{"compound": "MnInO3", "space_group": "P63cm", "method": "r2SCAN+U", "remark": "the magnetic order is undecided", "largest local moment [Bohr magnetons]": 3.27, "magnetisation μ0M [T]": 0.27, "ferromagnetic stabilization energy relative to the lowest competing magnetic order [meV per magnetic atom]": -39, "experimental value": "ordered moment 3.25 μB (hexagonal manganite, for Mn, 1.5 K, neutron powder diffraction)"}
{"compound": "Pt4Ni5Co10Ge", "space_group": "P4/mmm", "method": "DFT (r2SCAN)", "cell volume per atom [Å3/atom]": 11.9}
{"compound": "Tc4MnCu2CaO12", "space_group": "Immm", "method": "r2SCAN+U", "density ρ [g cm⁻³]": 6.24, "energy relative to competing phases [meV/atom]": 21}
{"compound": "Ca4SrSi2", "space_group": "C2/c", "method": "DFT (r2SCAN)", "remark": "the magnetic order is undecided", "magnetic moment per atom [μB per atom]": 0.27}
{"compound": "Zn3Sc2N4", "space_group": "P4/mmm", "method": "DFT (r2SCAN)", "magnetic moment per atom [μB per atom]": 0.00}
{"compound": "MoS2", "space_group": "P-6m2", "method": "evGW0", "theoretical E_gap [eV]": 1.80}
{"compound": "SnZr2O2 (101) surface", "space_group": "I4/mmm", "method": "DFT (r2SCAN)", "WF [eV]": 3.58}
{"compound": "Ti5MnSb3", "space_group": "P63/mcm", "method": "DFT (r2SCAN)", "bulk modulus [GPa]": 113}
{"compound": "vanadium(II) oxide", "space_group": "Pmmn", "method": "hybrid DFT (HSE06)", "magnetic moment per atom [μB per atom]": 0.00}
{"compound": "Nb2SeS2", "space_group": "C2221", "method": "optB88-vdW", "largest local moment [Bohr magnetons]": 1.00, "magnetisation μ0M [T]": 0.00, "ferromagnetic stabilization energy relative to the lowest competing magnetic order [meV per magnetic atom]": -25}
{"compound": "Sc3Zr2Co4Pd6Al5", "space_group": "I-4m2", "system": "(116) surface", "method": "DFT (r2SCAN)", "WF [eV]": 3.89}
{"compound": "Ru2MgTe5", "space_group": "Pca2_1", "method": "r2SCAN+rVV10", "density ρ [g cm⁻³]": 7.53, "energy relative to competing phases [meV/atom]": 99, "E_coh [eV atom⁻¹]": 3.93}
{"compound": "V2Sc5MgLiN8", "space_group": "P3m1", "method": "DFT (r2SCAN)", "E_f [eV atom⁻¹]": -1.64}
{"compound": "MnZnO2", "space_group": "Cm", "method": "r2SCAN+U", "E_f [eV atom⁻¹]": -1.83}
{"compound": "Zr2Sc7S11", "space_group": "P-1", "method": "r2SCAN+rVV10", "cell volume per atom [Å3/atom]": 19.0}
{"compound": "ScNb3Mn4Be4", "space_group": "P-4m2", "method": "DFT (r2SCAN)", "E_f [eV atom⁻¹]": -0.09}
{"compound": "GeP", "space_group": "Fm-3m", "method": "r2SCAN+rVV10", "cell volume per atom [Å3/atom]": 16.9, "experimental value": "GeP (C2/m): volume 20.75 Å³/atom (90 K, diffraction)"}
{"compound": "PtZn3O5", "space_group": "C2/m", "method": "DFT (r2SCAN)", "cell volume per atom [Å3/atom]": 10.9}
{"compound": "Co9Ge4B2", "space_group": "I-42m", "method": "DFT (r2SCAN)", "bulk modulus [GPa]": 207}
{"compound": "CaGeP", "space_group": "P2_1/m", "method": "DFT (r2SCAN)", "E_f [eV atom⁻¹]": -0.77}
{"compound": "Ga5Cu3V12N4 (2-1-13) surface", "space_group": "R3", "method": "DFT (r2SCAN)", "surface energy per unit area [J/m^2]": 2.64}
{"compound": "chromium disulfide", "space_group": "P-3m1", "method": "r2SCAN+rVV10", "density ρ [g cm⁻³]": 3.73, "energy relative to competing phases [meV/atom]": 120, "E_coh [eV atom⁻¹]": 4.06, "DOS(EF) [per eV per atom]": 0.52}
{"compound": "V2NiO5", "space_group": "Cc", "method": "r2SCAN+U", "cell volume per atom [Å3/atom]": 10.1}
{"compound": "Mo2P", "space_group": "Fm-3m", "method": "DFT (r2SCAN)", "theoretical E_gap [eV]": 0.00}
{"compound": "TiNaKF6", "space_group": "P312", "method": "DFT (r2SCAN)", "E_f [eV atom⁻¹]": -3.48}
{"compound": "HgRaFrSb", "space_group": "F-43m", "method": "DFT (r2SCAN)", "density ρ [g cm⁻³]": 7.45, "energy relative to competing phases [meV/atom]": 73}
{"compound": "Ti3S", "space_group": "Cmcm", "method": "DFT (r2SCAN)", "shear modulus [GPa]": 80, "modulus of elasticity [GPa]": 203}
{"compound": "Ta11CrN12", "space_group": "P-62m", "method": "PBEsol+DMFT at 600 K, paramagnetic", "DFT+DMFT mass enhancement factor": 1.77, "DMFT-calculated electronic heat capacity coefficient per f.u. [mJ/(mol K²)]": 51.6, "DMFT local moment μ_loc (instantaneous) [Bohr magnetons]": 2.44, "local magnetic moment at long times in dynamical mean-field theory [Bohr magnetons]": 1.56, "paramagnetic DMFT band gap [eV]": 0.0}
{"compound": "Zn3SnO5", "space_group": "Pbcm", "method": "r2SCAN+rVV10", "magnetic moment per atom [μB per atom]": 0.00}
{"compound": "YBeBO5H2", "space_group": "P2_1", "method": "r2SCAN+rVV10", "E_f [eV atom⁻¹]": -2.61}
{"compound": "Fe11MnB24", "space_group": "Pm", "method": "DFT (r2SCAN)", "remark": "the magnetic order is undecided", "largest local moment [Bohr magnetons]": 0.33, "magnetisation μ0M [T]": 0.04, "magnitude of the spin polarization at the Fermi level [%]": 67, "ferromagnetic stabilization energy relative to the lowest competing magnetic order [meV per magnetic atom]": 0.0}
{"compound": "MoAl2GaTe6", "space_group": "P1", "method": "r2SCAN+rVV10", "magnetic moment per atom [μB per atom]": 0.00}